First-principles data

| Crystal | Symmetry | Case | Functional | Remark | Result | measured |
|---|---|---|---|---|---|---|
| ordered Hf0.25Zr0.75C | No. 65 | - | r2SCAN | - | room-temperature resistivity 17 micro-ohm cm | - |
| Ba2Ag | I4/mmm | - | r²SCAN+D4 | - | average volume per atom 43 Å³/atom | - |
| Mg6NiPtPd4 | No. 139 | -0.8% uniaxial strain parallel to [001] | r2SCAN | - | a 4.272 angstrom; unit-cell parameter c 20.13 angstrom; crystallographic density D_x 7.463 g/cm³; average distance from each atom to its closest neighbor 2.705 angstrom; shortest bond length from Pt to its first coordination sphere 2.685 angstrom; longest center-to-vertex distance in the Pt coordination polyhedron 3.021 angstrom | - |
| wurtzite gallium nitride | No. 186 | +2.25% [1-100]/[11-20] shear strain | Stillinger-Weber (force field) | - | lowest Γ-point phonon frequency excluding acoustic modes (imaginary reported as negative) 170.9 cm⁻¹ | - |
| L12 TiPd3 | No. 221 | -3% uniaxial strain parallel to [111] | LAK | - | average volume per atom 15 Å³/atom | unstrained TiPd3 (Pm-3m): volume 13.94 Å³/atom (diffraction) |
| InGaZnO4 | R3m | at 5 GPa | G0W0+BSE | - | RI at 589 nm (incl. excitons) 2.000 | - |
| Nb2VN3 | Amm2 | - | PBEsol | - | average volume per atom 10 Å³/atom | - |
| ScIn2 | P6/mmm | - | PBEsol | - | average volume per atom 22 Å³/atom | - |
| HfAs2O6F2 | No. 164 | - | PBEsol | - | average electron effective mass 0.53 m₀ | - |
| CdGaAlSeS2Te | No. 1 | - | PBEsol | - | low-frequency dielectric constant 10 | - |
| NiInAs | No. 129 | - | LDA | - | density of states N(E) averaged over approximately E_F ± 0.2 eV 0.417 states/eV per atom | - |
| sulfur trioxide | No. 14 | (010) biaxial strain, ε = +3% | GW (G₀W₀@HSE06) | - | computed minimum direct band gap 9.852 eV | - |
| indium monosulfide | No. 160 | - | r²SCANh | - | computed minimum direct band gap 1.753 eV | InS (β, orthorhombic): smallest direct gap 2.58 eV |
| TiMoGe | P4/nmm | - | LDA | doubtful: it includes the strain energy of another functional's geometry | formation enthalpy -0.2 eV per atom | - |
| KLiHgSe2 | No. 119 | - | PBEsol | - | lowest Γ-point phonon frequency excluding acoustic modes (imaginary reported as negative) 56.99 cm⁻¹ | - |
| SrSn5 | P6/mmm | - | LDA | without LO-TO splitting | maximum zone-center phonon frequency (no LO-TO splitting) 159 cm⁻¹ | - |
| IrAsTe | No. 198 | - | PBEsol | - | average volume per atom 20 Å³/atom | - |
| ScMnPt2 | No. 139 | in the TiMnPt2 lattice | HSE06 | - | density of states N(E) averaged over approximately E_F ± 0.2 eV 0.250 states/eV per atom; spin polarization near the Fermi level -13.35 %; largest local spin magnetic moment μ_spin 4.341 μ_B | - |
| Cu3Sc2AlO6 | No. 12 | - | r2SCAN | - | mean interatomic distance between aluminum and its 6 nearest neighbouring atoms 1.925 angstrom; mean interatomic distance between scandium and its 6 nearest neighbouring atoms 2.117 angstrom | - |
| CaZnP | No. 12 | +2% uniaxial strain parallel to [010] | LDA | - | average volume per atom 20 Å³/atom | - |
| Ga2SnSiSe2 | No. 160 | - | r²SCAN+rVV10 | - | bulk modulus 36 GPa | - |
| ZnBiInS4 | Imma | - | PET-MAD-S 1.6+D3(BJ) (machine-learned potential) | without LO-TO splitting | maximum zone-center phonon frequency (no LO-TO splitting) 346 cm⁻¹ | - |
| HfZr2Ti3Nb3Pd3 | Cmm2 | - | PBEsol | - | bulk modulus 151 GPa | - |
| CsRbLi3Br5 | No. 8 | - | HSE06 | - | computed E_gap 5.5 eV | - |
| MgZrIrAl | No. 216 | in the MgZrIrIn lattice | HSE06 | - | computed minimum direct band gap 1.812 eV | - |
| ordered BaSe0.5S2.5 | No. 5 | - | PBEsol | - | average volume per atom 28 Å³/atom | - |
| CsRb2P | No. 225 | - | SG4 | - | lowest Γ-point phonon frequency excluding acoustic modes (imaginary reported as negative) 57.71 cm⁻¹; optical birefringence (extraordinary minus ordinary) 0.000 | - |
| CsYIn2Br6 | R3 | - | HISS | - | elastic stiffness c13 8.98 GPa; elastic stiffness c33 12.24 GPa; elastic stiffness c44 4.30 GPa; Poisson's ratio (Voigt–Reuss–Hill average) 0.424; longitudinal wave velocity of the polycrystalline aggregate 1.959 km s⁻¹; polycrystalline transverse sound velocity 0.712 km s⁻¹ | - |
| W2TiMoSe8 | No. 25 | +2.25% [010]/[100] shear strain | HSEsol+SOC | - | density of states N(E) averaged over approximately E_F ± 0.4 eV 0.199 states/eV per atom | - |
| ZnHg3Se2STe | Pm | - | PBEsol | - | shear modulus (VRH average) 15.72 GPa; E_VRH 42.82 GPa; frequency of the highest optical mode at Γ in the computed cell 282.3 cm⁻¹; energy relative to the composition-weighted average of Hg4Se2STe and Zn4Se2STe in their Pm forms 6.345 meV per atom; Poisson's ratio (Voigt–Reuss–Hill average) 0.362; longitudinal wave velocity of the polycrystalline aggregate 3.130 km s⁻¹ | - |
| B3GaAs4 | No. 156 | - | SevenNet-0 (machine-learned potential) | - | formation enthalpy 0.0 eV per atom | - |
| Sn2Ge3C | Imm2 | - | MS-PBEl | - | density of states N(E) averaged over approximately E_F ± 0.2 eV 0.115 states/eV per atom | - |